r2SCAN+rVV10 gives Tl2DyCl5 (space group Pnma) a volume of 27 Å³/atom.
Boltzmann equation in r2SCAN, with Cd's mass set to 171.2 gives MgCd3Te4 (space group I-42m) (temperature: 300, mass of: Cd, mass: 171.2) a relative coherence contribution to the lattice thermal conductivity at 300 K (BTE, r2SCAN, one element's mass changed) of 2.00 %, a r2SCAN BTE 4ph share of heat-carrying phonon scattering at T = 300 K with mass substitution on one element of 22.0 %, a phonon MFP at 50% κL accumulation at 300 K from the r2SCAN BTE with the atomic mass of one element modified of 200.8 nm, a BTE-calculated LTC along the a axis at 300 K using r2SCAN with one element assigned a different mass of 3.51 W/(m K), a r2SCAN lattice thermal conductivity κ_lat in the b direction at 300 K from the Boltzmann transport equation with one element's mass altered of 3.51 W/(m K) and a lattice thermal conductivity along the c axis at 300 K (BTE, r2SCAN, one element's mass modified) of 3.33 W/(m K).
r2SCAN+rVV10 gives BaRh (space group Cmcm) a net magnetic moment μ of 0.0 μB/atom.
GW (G₀W₀@r2SCAN) predicts that ScInSe2 (space group R-3m) (start: r²SCAN) has a calculated band-gap energy of 0.9 eV.
r2SCAN+rVV10 predicts that S(02-21) surface (space group R-3) has an E_surf of 0.2 J/m2.
Boltzmann equation in r2SCAN, with Mg's mass set to 157.2 gives Gd3MgO (space group Pm-3m) (temperature: 300, mass of: Mg, mass: 157.2) (remark: without scattering by electrons or spins; metallic, and in good metals electrons carry most of the heat; the lattice part leaves out scattering by electrons, so may be too high) an average lattice thermal conductivity at 300 K (BTE, r2SCAN) with the atomic mass of one element changed of 4.28 W/(m K), a largest principal value of the r2SCAN BTE lattice thermal conductivity tensor at 300 K with the mass of one element artificially altered of 4.28 W/(m K), a lattice thermal conductivity along the least conductive direction at 300 K (BTE, r2SCAN, one element's atomic mass modified) of 4.28 W/(m K), a r2SCAN-BTE phonon thermal conductivity anisotropy factor (highest/lowest direction) at 300 K after changing the atomic mass of one element of 1.00, an isotopically pure average lattice thermal conductivity at 300 K (r2SCAN, BTE, one element's mass changed) of 4.42 W/(m K) and a BTE-calculated LTC along the a axis at 300 K using r2SCAN with one element assigned a different mass of 4.28 W/(m K).
r2SCAN0 predicts that Cs2HfF6 (space group P-3m1) has a static dielectric constant of 7.
As measured, CoGa2O4 (Fd-3m) has a thermal conductivity of 13.4 W/(m K) (spinel, single crystal, 298 K). r2SCAN+U gives CoGa2O4 (space group Fd-3m) (temperature: 300) (remark: without scattering by spins) a maximum directional κL at 300 K from the r2SCAN+U phonon Boltzmann transport equation of 24.13 W/(m K), a directionally averaged isotopically pure lattice thermal conductivity κ_lat at 300 K from the Boltzmann transport equation with r²SCAN+U of 24.26 W/(m K), an a-axis lattice thermal conductivity κ_lat at 300 K (r2SCAN+U, phonon BTE) of 24.13 W/(m K), a lattice thermal conductivity along the b axis at 300 K (BTE, r2SCAN+U) of 24.13 W/(m K) and a r²SCAN+U Boltzmann transport lattice thermal conductivity κ_lat along [001] at 300 K of 24.13 W/(m K).
anisotropic Eliashberg theory in r2SCAN predicts that Sc2SbO (space group Pmmn) has an anisotropic Migdal–Eliashberg critical temperature Tc calculated with r²SCAN of 0.3 K.
r2SCAN+rVV10 gives the (114) surface of Mg2CdZnSe4 (space group I-42m) an E_surf of 0.8 J/m2.
r2SCAN gives Sc4Hf3O12 (space group P-1) a calculated band-gap energy of 4.8 eV.
r2SCAN predicts that Hf4C3 (space group C2/c) has a crystal density of 12.47 g/cm^3, an energy above the convex hull of competing phases of -6 meV/atom and an electronic density of states at the Fermi level N(EF) of 0.247 per eV per atom.
r2SCAN gives Gd7Pt2Te2 (space group Imm2) (remark: without scattering by electrons or spins; metallic, and in good metals electrons carry most of the heat; the lattice part leaves out scattering by electrons, so may be too high) a κ_lat along the a axis at 300 K from the phonon Boltzmann equation in r2SCAN of 1.03 W/(m K), a BTE-calculated b-direction phonon thermal conductivity κph at 300 K in r2SCAN of 0.71 W/(m K), a lattice thermal conductivity κL in the c direction at 300 K from the phonon BTE with the r2SCAN functional of 0.63 W/(m K), a κL (avg., isotopically pure, 300 K, r2SCAN-BTE) of 0.79 W/(m K) and a max. principal κL (300 K, BTE, r2SCAN) of 1.03 W/(m K).
r2SCAN gives NiPt5 (space group Cmmm) a net magnetic moment μ of 0.4 μB/atom.
G₀W₀@r2SCAN predicts that LiLu2Te3 (space group Immm) has a τe at 2 eV (G₀W₀) of 3.2 fs, a mean free path for inelastic scattering of 2 eV electrons at the G0W0 level of 1.3 nm, a mean free path for inelastic scattering of 5 eV electrons at the G0W0 level of 0.91 nm, a τh at 2 eV (G₀W₀) of 28.9 fs and a hot-hole inelastic mean free path λh at 2 eV from one-shot GW of 8.1 nm.
As measured, BaZrN2 (P4/nmm) has a smallest direct gap of 1.99 eV (298 K, diffuse reflectance). r2SCAN+rVV10 predicts that BaZrN2 (space group P4/nmm) has a calculated lowest direct bandgap of 1.43 eV.
r2SCAN gives Sc6Ga2N (space group Fm-3m) a G-modulus of 48 GPa and a modulus of elasticity in tension of 122 GPa.
r2SCAN predicts that the (111) surface of Co3InN (space group Pm-3m) has an E_surf of 1.5 J/m2.
DD-r2SCANH with spin-orbit coupling predicts that 4H-CdTe (space group P63mc) has an energy by which the lowest direct gap exceeds the band gap with the DD-r2SCANH functional of 0.00 eV.
r2SCAN+rVV10 gives Cs2Ag2F5 (space group Imma) a formation enthalpy of -2.1 eV atom⁻¹.
r2SCAN+D4 predicts that alpha-Bi2O2(SeO3) (space group Aem2) has a net magnetic moment μ of 0.0 μB/atom.
Boltzmann equation in PET-MAD, on a structure that the potential relaxed and DFT didn't predicts that LuYO2(O2) (space group Cm) (temperature: 300) has a relative coherence contribution to the lattice thermal conductivity at 300 K (BTE, machine-learned potential) of 1.29 %, a τ_4ph⁻¹/τ_tot⁻¹ for heat-carrying phonons at T = 300 K (machine-learned potential, Boltzmann equation) of 3.4 %, a phonon mean free path at which the normalized cumulative κL reaches 0.5 (BTE with an MLFF, T = 300 K) of 38.1 nm, a lattice contribution to the a-axis thermal conductivity at 300 K (MLFF + BTE) of 14.37 W/(m K), a lattice contribution to the thermal conductivity along b at 300 K (Boltzmann transport, ML interatomic potential) of 13.73 W/(m K) and a lattice contribution to the c-axis thermal conductivity at 300 K from Boltzmann transport theory with a machine learning potential (MLP) of 9.93 W/(m K).
r2SCAN+rVV10 gives Zr2(PO4)2(SeO4) (space group Pc) a bulk modulus K of 42 GPa.
r2SCAN gives In2TeO6 (space group P321) a max. principal κL (300 K, BTE, r2SCAN) of 8.53 W/(m K) and an increase in κL from natural abundance to isotopically pure at 300 K in r2SCAN of 0.73 %.
HSEsol gives CsErS2 (space group R-3m) (remark: without LO-TO splitting) a highest optical phonon frequency at Γ of 283 cm^-1.
strained cells' levels (r2SCAN, without spin-orbit coupling) gives Ga2SiTe (space group I-42d) (temperature: 300, bands: hse06, carriers: electrons, doping: 19) an electron deformation potential of 2.3 eV.
r2SCAN+rVV10, from the optical spectrum predicts that SrNi2Si (space group P63/mmc) has an intraband plasma energy ħω_p of 5.50 eV.
r2SCAN predicts that Fe6Ni5Rh (space group Cmmm) has a crystal density of 8.78 g/cm^3, an energy above the convex hull of competing phases of 35 meV/atom, a cohesive energy of 4.82 eV atom⁻¹ and an electronic density of states at the Fermi level N(EF) of 0.70 per eV per atom.
an optimally tuned hybrid (PBE-based) gives orthorhombic-I ZrO2 (space group Pbca) a tuned fraction of short-range exact exchange of 24.8 % and a position variance ⟨r²⟩ − ⟨r⟩² of the tuning Wannier function of 1.10 Å².
r2SCAN+U predicts that V8O15 (space group P-1) has a largest atomic magnetic moment of 1.35 μB, a μ_0M_s of 0.50 T, a spin polarization ratio at the Fermi energy (absolute value) of 100 % and an energetic preference for ferromagnetism over the lowest-lying alternative ordering of 7 meV per magnetic atom.
r2SCAN gives CrB-type TaB(130) surface an E_surf of 3.7 J/m2.
r2SCAN gives CdAlBiTe (space group Pmn21) a formation enthalpy of -0.3 eV atom⁻¹.